DFT results

Formula, Symmetry, System, experimental value, Functional, Remark, Result
GaAl2Li3O6, C2/m, "(010) face, 4.3 Å film", -, PBE, -, ionization potential (IP) 5.39 eV
Tl2ClI, Amm2, "sheet, 2 layers", -, HSE06@PBE, doubtful, ionization potential (IP) 5.21 eV
Ga3Lu, Pm-3m, "(111) face, 9.6 Å film", -, r2SCAN, -, mean NN distance 2.869 angstrom; height difference between the highest and lowest nuclei in the film 7.480 angstrom
NbTaLi2O6, R3, -, -, HSE06@PBE, -, calculated E_gap 5.44 eV
Ti3CN2, Immm, -, -, PBE, doubtful: it includes the strain energy of another functional's geometry, ΔEf -1.47 eV per atom
ZnCdMg2O4, P4mm, "(110) face, 4.4 Å film", -, MACE-MPA-0 (machine-learned potential), -, surface energy σ 0.64 J/m2
PtTiSe4, P-3m1, "sulfur on the selenium site (next to 3 Ti), 1 in 16", -, GFN1-xTB (tight binding), doubtful: it relaxed to a cell whose proportions differ from the given one's by over 8%, density of states within about 0.4 eV of the Fermi energy 0.902 states/eV per atom
Sb2S3, R-3m, "iodine on the sulfur site (3-fold site), 1 in 21", -, rev-vdW-DF2, doubtful, unit-cell parameter c 27.74 angstrom; average nearest-neighbor distance at the 3-coordinate dopant site 3.179 angstrom; volume change per atom 4.609 %
2H-SiC, P63mc, -, SiC (phase not stated): formation enthalpy = -65.3 kJ/mol (298 K), PBEsol, -, ΔEf -0.27 eV per atom
CuPt-type Ga2AsSb, -, "(11-20) face, 8.3 Å film", -, PET-OMAD-S (machine-learned potential), -, surface energy σ 0.52 J/m2
Ag, Fm-3m, "(001) face, 10.3 Å film", -, PBE, -, density of states within about 0.2 eV of the Fermi energy 0.250 states/eV per atom
MoWS4, C2/m, "atomically thin sheet, 2 layers", "bulk MoWS4 (alloy, P63/mmc): smallest direct gap = 1.92 eV (80 K, reflectance)", PBE0@PBE, -, calculated minimum direct energy gap 2.853 eV
Au2SO4, Fddd, "atomically thin sheet, 2 layers", -, r2SCAN+D3(BJ), -, mean NN distance 1.648 angstrom; z_max − z_min of the atomic positions 5.811 angstrom; mean layer spacing 4.026 angstrom
Co4GeSi3, R3, "Al substituting for Co (next to 6 Co, 1 Ge and 6 Si), 1 in 16", -, PBEsol, doubtful, total magnetization of the cell 0.220 μ_B; largest single-site spin moment (m_max) 0.021 μ_B
AlB5N6, R3, "C substituting for N (site 2 of 4), 1 in 24", -, PBEsol, -, unit-cell parameter a 4.595 angstrom; unit-cell parameter c 13.00 angstrom; average nearest-neighbor distance at the 3-coordinate dopant site 1.579 angstrom; volume change per atom 0.573 %
Hf3CN2, I4/mmm, "(110) surface, 11.4 Å film", -, PBE, -, calculated E_gap 0.00 eV
HfSiC2, R3m, "(11-20) surface, 8.3 Å film", -, HSE06@PBE, -, ionization potential (IP) 4.14 eV
Cu3Ti-type SnCu3, -, "(100) face, 6.4 Å film", -, r2SCAN, -, mean NN distance 2.606 angstrom; height difference between the highest and lowest nuclei in the film 4.785 angstrom; separation of the closest pair of atoms 2.529 angstrom
ZnMgSi2N4, Pc, -, -, PET-OMAD-S (machine-learned potential), -, ΔEf -1.12 eV per atom
ZrO2, -, "(001) film, about 8 Å thick, with Hf for the outermost Zr", -, LDA, -, ionization potential (IP) 5.66 eV
Sn2SeS3, R-3m, -, -, LDA, doubtful: it includes the strain energy of another functional's geometry, ΔE_mix vs. Fd-3m SnS2 and Fd-3m SnSe2 1.141 meV atom⁻¹
CoFeSi4, R-3m, "neutral iron vacancy, 24-atom cell", -, PBE, -, density of states within about 0.4 eV of the Fermi energy 0.490 states/eV per atom
AlGa2B3N3P3, P-62m, -, -, PBE+D3(BJ), -, Hill shear modulus 45.71 GPa; Hill Young's modulus EH 115.4 GPa; highest Γ-point phonon frequency of the simulation cell 981.0 1/cm; ΔE_mix vs. P-6m2 AlBNP and P-6m2 GaBNP -0.888 meV atom⁻¹; VRH Poisson's ratio 0.262
In6AsP2Sb3, P31m, -, -, PBE, "doubtful: the k-mesh, or the interpolation on it, may be too coarse", Hill shear modulus 22.19 GPa; Hill Young's modulus EH 56.89 GPa; VRH Poisson's ratio 0.282; Vickers hardness (empirical model) 3.350 GPa; vL (polycrystal) 3.758 km/s; vt (polycrystal) 2.070 km/s